Simulation summary

aluminum copper indium oxide AlCu2InO4 (P-3m1, no. 164), -2.4% biaxial strain in the (0001) plane, other dimensions held | DFT-PBEsol (remark: without LO-TO splitting) | top optical phonon: 786 cm⁻¹
Sn2GeSiO8 (Cmmm), -1.5% biaxial strain in the (010) plane | DFT-PBEsol | volume: 10.1 Å³ per atom
yttrium bismuth chromium oxide YBiCr2O6 (R3, no. 146), +2.4% biaxial strain in the (0001) plane | BLYP | largest spin moment on one atom: 2.806 μB
LiHTaNbO6 (R3, no. 146) | DFT-PBE | theoretical band gap: 2.94 eV
C15 LaMg2 (Fd-3m, no. 227) | PET-MAD-S 1.6 (machine-learned potential) | volume: 28.0 Å³ per atom [expt.: volume 28.49 Å³/atom (295 K, diffraction)]
tungsten titanium silicide W3TiSi5 (Cm, no. 8) | DFT (r2SCAN) | volume: 14.2 Å³ per atom
GaAlN2 (P3m1), P3m1 order with 33% unlike pairs | DFT (LDA) (remark: doubtful: it includes the strain energy of another functional's geometry) | energy of formation: -1.44 eV per atom
Ge7Sn (Pmn21) | PET-OMAD-S (machine-learned potential) | bulk modulus: 58 GPa
lanthanum aluminum telluride LaAlTe3 (I-4m2, no. 119) | DFT-PBE | volume: 37.6 Å³ per atom
lithium strontium tantalum sulfide Li2SrTa2S7 (I4/mmm, no. 139), at 8 GPa | r²SCAN+SOC (remark: doubtful: the average over energy may be far from the value at the Fermi level itself, and can even change the other way) | density of states within about 0.4 eV of the Fermi level: 0.117 states/eV per atom
ruthenium platinum nickel germanide RuPtNi2Ge4 (Pm, no. 6), +2.4% biaxial strain in the (001) plane | DFT-PBEsol | volume: 14.7 Å³ per atom
2H-silicon, -2.25% biaxial strain in the (0001) plane | HSE06@PBE | theoretical smallest direct gap: 2.112 eV [expt.: unstrained Si (diamond, Fd-3m): smallest direct gap 3.35 eV (0 K, at zone centre)]
CsRbTeI6 (F-43m, no. 216), +4.5% uniaxial strain along [001], other dimensions held | DFT-PBE (remark: doubtful) | hole mass (harmonic mean over directions): 0.954 m_e
Ga2Al3BN6 (Cm) | DFT (r2SCAN) (remark: doubtful: it includes the strain energy of another functional's geometry) | energy of formation: -1.07 eV per atom
AlBP2 (R3m, no. 160) | DFT (LDA) | bulk modulus: 111 GPa
ordered Sn0.25Si0.625Ge0.125 (P3m1, no. 156), +1% uniaxial strain along [11-20], other dimensions held | DFT (r2SCAN) | density of states within about 0.2 eV of the Fermi level: 0.037 states/eV per atom | energy relative to the unstrained cell: 0.976 meV/atom | uniaxial stress, positive in tension: 1.383 GPa
hafnium tetrachloride (P2/c, no. 13) | DFT-PBEsol | theoretical band gap: 3.81 eV
niobium molybdenum sulfide NbMo3S8 (Pmm2, no. 25) | DFT-PBE (remark: doubtful: it includes the strain energy of another functional's geometry) | energy of formation: -0.94 eV per atom
Mg4Zn3O7 (R3m), +1% biaxial strain in the (0001) plane, other dimensions held | PET-OMat-S+D3(BJ) (machine-learned potential) | energy relative to the unstrained cell: 2.353 meV/atom | mean in-plane stress, positive in tension: 3.879 GPa
MoReS2Se2, sheet | WC | density of states within about 0.2 eV of the Fermi level: 0.514 states/eV per atom
ZrSn3S8 (R-3m), +3% biaxial strain in the (0001) plane, other dimensions held | DFT-PBEsol | energy relative to the unstrained cell: 11.00 meV/atom | mean in-plane stress, positive in tension: 2.621 GPa
tantalum titanium silicide TaTi3Si4 (Pmmm, no. 47), -3% uniaxial strain along [001] | DFT-PBEsol | lattice constant a: 3.603 Å | lattice constant b: 4.391 Å | lattice constant c: 7.314 Å | density: 6.269 g/cm³ | mean distance to the nearest neighbour: 2.559 Å | shortest distance from Si to its first shell of neighbours: 2.539 Å
ordered MnSe0.75Te0.25, 2D form, +0.75% uniaxial strain along a shortest lattice vector | DFT-PBEsol | theoretical band gap: 0.00 eV
Ge2COS (Cc), -0.75% biaxial strain in the (001) plane | PBE0@PBE | theoretical band gap: 3.28 eV